First-principles data

vdW-DF3-opt2 run on Y-124 (Ba2YCu4O8) finished: net magnetic moment = 0.0 μB per atom
PBE+D3 run on rhombohedral RbBO2 (space group R-3c) finished: lattice constant a = 13.238 Å, lattice constant c = 7.716 Å [measured: a = 13.21, c = 7.78 Å]
vdW-DF3-opt2 run on monoclinic MoO2 finished: net magnetic moment = 0.0 μB per atom
B3LYP run on orthorhombic LuFeO3 finished: computed band gap = 3.6 eV [measured: optical gap 2.06 eV (taking the gap as direct, at an unstated temperature, from a Tauc plot of absorbance, on a powder)]